With r²SCAN+rVV10, we obtain for Na6(PO4)2·H2O (space group C2/c) a V/N of 10.9 Å3/atom. When it is measured, the volume is 11.35 Å³/atom (diffraction).
Calculations on TlGe3SbTe5 (space group Cm) with r²SCAN+rVV10 yield a ΔEf of -0.10 eV per atom.
With DFT (r2SCAN), we obtain for NaCl-type HfC a V/N of 12.5 Å3/atom.
With DFT (r2SCAN), we obtain for crednerite CuMnO2 a ΔEf of -1.52 eV per atom.
With DFT (r2SCAN), we obtain for PbMgO3 (space group R-3) a ΔEf of -1.77 eV per atom.
Calculations on TaMn3 (01-12) (space group P3m1) with DFT (r2SCAN) yield an E_surf of 2.56 J/m^2.
Calculations on MnFe4Ga (space group P-3m1) with DFT (r2SCAN) yield a ΔEf of -0.06 eV per atom.
Calculations on Sc2GeSe (space group R-3m) with DFT (r2SCAN) yield a calculated band-gap energy of 0.00 eV.
With r²SCAN+U, we obtain for murdochite-type Ni6MnO8 (space group Fm-3m) a calculated smallest valence-to-conduction band separation at the same k-point of 2.73 eV.
With DFT (r2SCAN), we obtain for Ca3AsN (space group Pm-3m) a reflectivity at 58.4 nm (TDDFT) of 0.50 %, a reflectivity at 30.4 nm (TDDFT) of 1.92 %, a TDDFT absorption depth at 58.4 nm of 36.1 nm and a TDDFT absorption depth at 30.4 nm of 14.1 nm.
With r²SCAN+rVV10, we obtain for HgCd4Te5 (space group R3m) a D_calc of 6.18 g cm⁻³, a formation energy ΔEcp relative to the most competing phases of 2 meV atom⁻¹ and a cohesive energy per atom of 2.30 eV per atom.
With DFT (r2SCAN), we obtain for CaFe4Al8 (101) (space group I4/mmm) an E_surf of 1.70 J/m^2.